First-principles data

Formula & Space group & Case & expt. & Functional & Remark & Result \\
\hline
ScCu$_2$GaO$_4$ (11-20) surface & P-3m1, trigonal & 6.2 Å thin film & - & GGA-PBEsol & - & electron affinity (EA) 3.50 eV \\
hafnium oxide (HfO$_2$) & - & film with its surfaces parallel to the (001) planes, thickness ≈ 8 Å & - & GGA-PBEsol & - & unit-cell edge length a 6.824 angstrom; cell parameter along the b axis 6.824 angstrom; mean nearest-neighbour (NN) spacing 1.999 angstrom; height difference Δz between the highest and lowest atoms 6.412 angstrom \\
ordered In$_{0.5}$Ga$_{0.5}$Bi & P-4m2, tetragonal & - & - & WC & doubtful & density of states N(E) averaged over approximately E$_F$ ± 0.2 eV 0.244 states/eV per atom \\
galena (PbS) & Fm-3m & neutral S vacancy, 54-atom cell & - & GGA-PBE & - & calculated energy gap between occupied and unoccupied states 0.000 eV \\
LaMn$_2$Ge$_2$ & I4/mmm, tetragonal & As$_\text{Ge}$, 1 of 10 replaced & - & GGA-PBEsol & - & unit-cell edge length a 3.991 angstrom; length of lattice vector c 10.94 angstrom; mean dopant-site bond length (CN = 4) 2.387 angstrom; relative change in volume per atom -0.269 % \\
hcp Ru & P63/mmc & (0001) surface, 8.6 Å film & bulk Ru (hexagonal, P63/mmc): band gap = 0 eV (a metal, no gap) & RPBE & - & calculated VBM–CBM gap 0.00 eV \\
InAlO$_3$ (1 0 0) surface & C2/m, monoclinic & 6.3 Å thin film & - & GGA-PBEsol & - & electron affinity (EA) 4.20 eV \\
PtNi2Si6 & P-3m1 & - & - & SevenNet-l3i5 (machine-learned potential) & - & atomic volume 14.2 Å3/atom \\
yttrium orthoaluminate (YAlO$_3$) & R-3, rhombohedral & - & - & LDA & - & m$_h$* (harmonic average over directions) 1.657 m_e \\
HfMoN$_2$ & P-6m2, hexagonal & - & - & GGA-PBE & doubtful: it includes the strain energy of another functional's geometry & formation enthalpy -1.01 eV per atom \\
AlBr3 & C2/m & sheet, 3 layers & - & PBE+D3(BJ) & - & cleaving energy 0.21 J m-2 \\
α-germanium selenide & Pnma, orthorhombic & 2D slab, 3 monolayers & GeSe (orthorhombic layered, Pnma): ionisation energy = 5.48 eV (XPS) & RPBE & - & IP 4.37 eV \\
RhCuAl$_4$ (1 0 0) surface & I422, tetragonal & 6.0 Å thin film & - & GGA-PBEsol & - & electron work function 4.36 eV \\
Zn$_4$Te$_2$SeS & P-42m, tetragonal & - & - & PBE+D3 & - & calculated VBM–CBM gap 1.00 eV \\
InGa$_3$AlAs$_5$ (0 1 0) surface & Cm, monoclinic & 6.2 Å thin film & - & GGA-PBE & - & IP 5.09 eV \\
ζ′-Au$_5$Sn & - & V$_\text{Au}$ (q = 0) (next to 9 Au and 3 Sn), Au-rich case, periodic cell with 24 atoms & - & r²SCAN & - & defect formation enthalpy ΔH$_f$ 0.14 eV \\